Calculated properties

D022 VNi3 | PET-OMat-S (machine-learned potential) | mean atomic volume 11 A^3/atom; vs experimental value: volume 11.31 Å³/atom (diffraction)
tetragonal FeCo2Ir2ZnGa2 (P4/mmm, no. 123), superlattice, 2/2 stacking | r2SCAN | E_f -0.3 eV/atom
Sc8FeRuCo2 (P21212), 2 + 2 superlattice | rVV10 | DOS within ~0.4 eV of EF 1.096 states/eV per atom
tetragonal NiIn2 (I4/mcm, no. 140) | AM05 | E_f -0.1 eV/atom
monoclinic Mg2Zn2Cd2S4TeSe (Cm, no. 8), superlattice, 2/2 stacking | WC (remark: doubtful: it includes the strain energy of another functional's geometry) | E_f -0.9 eV/atom
monoclinic molybdenum diarsenide (C2/m, no. 12) | PBEsol | E_f -0.3 eV/atom
orthorhombic MgFePd2 (Pmmm, no. 47) | PBEsol (remark: not the ground state) | crystal density 8.452 g/cc | ⟨dNN⟩ 2.659 Å | a-axis lattice constant 2.840 Å | b-axis lattice constant 3.493 Å | cell length c 5.803 Å | average distance from Pd to its 12 nearest neighbors 2.743 Å
trigonal Mg2Au4AlGa (P-3m1, no. 164), superlattice, 1/1 stacking | PET-OMAD-S (machine-learned potential) | G_Hill 39.63 GPa | polycrystalline Young's modulus (Hill) 105.4 GPa | highest zone-center phonon frequency of the computed cell 279.6 1/cm | ν_VRH 0.330 | isotropic aggregate VP 3.775 km s⁻¹ | shear sound speed (polycrystalline) 1.903 km s⁻¹
CuBS2 (I-42d) | PBEsol | photon energy at which the absorption coefficient reaches 10 μm⁻¹ 2.945 eV | spectral reflectance at 589 nm 29.23 % | refractive index at 589 nm 3.354 | optical constant k at λ = 589 nm 0.012 | refractive index at 193 nm 2.581 | optical constant k at λ = 193 nm 1.238
YScTi4Co2 (P-1), 2 + 2 superlattice | r2SCAN | average distance from Y to its 2 nearest neighbors 2.765 Å
rhombohedral Zn2Cd2SeTe3 (R3m, no. 160), superlattice, 2/2 stacking | LDA | directional harmonic mean hole mass ⟨1/mh*⟩⁻¹ 0.143 m0
orthorhombic Nb5V5Pd2 (Pmmm, no. 47), superlattice, 1/1 stacking | PBEsol (remark: doubtful: two programs disagree under PBEsol) | refractive index at 589 nm 2.812 | optical constant k at λ = 589 nm 3.890
cubic lanthanum aluminium oxide (Pm-3m, no. 221) | MACE-MPA-0 (machine-learned potential) | E_f -3.5 eV/atom; vs experimental value: LaAlO3 (perovskite, R-3c): formation enthalpy -1801.6 kJ/mol (298 K)
monoclinic Fe3CuSb4Te4 (Pm, no. 6) | HISS (remark: not the ground state) | total magnetic moment per atom 0.7 Bohr magnetons per atom
cubic Lu3InC (Pm-3m, no. 221) | PBEsol (remark: doubtful: the average over energy may be far from the value at the Fermi level itself, and can even change the other way) | DOS within ~0.4 eV of EF 0.286 states/eV per atom
tetragonal germanium disulphide (P4_2/nmc, no. 137) | HSEsol | median energy of optical transitions 7.026 eV
tetragonal Na2SrCaSb2 (P-4m2, no. 115), superlattice, 2/2 stacking | PBEsol | mean atomic volume 34 A^3/atom
CrHfCN (I-4m2), 1 + 1 superlattice | r²SCAN+rVV10 | mean atomic volume 11 A^3/atom
rhombohedral MgHf2C (R-3m, no. 166) | OFR2 | DOS within ~0.4 eV of EF 0.443 states/eV per atom
orthorhombic Au2AgIn (Pmmn, no. 59) | vdW-DF2 (remark: doubtful: it includes the strain energy of another functional's geometry) | E_f 0.1 eV/atom
orthorhombic Y4AlGaSn4 (Pmmn, no. 59), superlattice, 2/2 stacking | PBEsol | mean atomic volume 25 A^3/atom
cubic Laves phase ZrMn2 | PBEsol | mean atomic volume 14 A^3/atom
wolframite-type zinc molybdenum oxide | PBEsol | mean atomic volume 11 A^3/atom; vs experimental value: ZnMoO4 (P-1): volume 14.27 Å³/atom (diffraction)
tetragonal Cs2PtH2 (I4/mmm, no. 139) | r2SCAN | effective mass of electrons 0.41 m0
orthorhombic V2Ni3Pd3 (Pmmm, no. 47), superlattice, 1/1 stacking | BEEF-vdW | total magnetic moment per atom 0.1 Bohr magnetons per atom
rhombohedral Ti2Al2N (R-3m, no. 166) | mBEEF | DOS within ~0.4 eV of EF 0.487 states/eV per atom
trigonal Ga4TeSeS2 (P3m1, no. 156), superlattice, 2/2 stacking | HSE06+D3 | mean atomic volume 25 A^3/atom
rhombohedral ZrSeHBr (R3m, no. 160) | DD-r²SCANH | calculated Eg 2.8 eV
orthorhombic CoNiInSb (Pmn2_1, no. 31) | r2SCAN | mean atomic volume 17 A^3/atom
InSb2Se, sheet, bilayer, 180° twist, Sb on top of Se | HSE06+D3(BJ) | DOS within ~0.2 eV of EF 0.380 states/eV per atom
tetragonal Zr8NiPtAl2 (P422, no. 89) | SevenNet-l3i5 (machine-learned potential) | highest zone-center phonon frequency of the computed cell 346.2 1/cm
tetragonal MnCo3 (P4/mmm, no. 123) | MEAM (force field) | G_Hill 45.66 GPa | polycrystalline Young's modulus (Hill) 126.7 GPa | c11 198.0 GPa | c12 186.6 GPa | c13 177.3 GPa | c33 208.2 GPa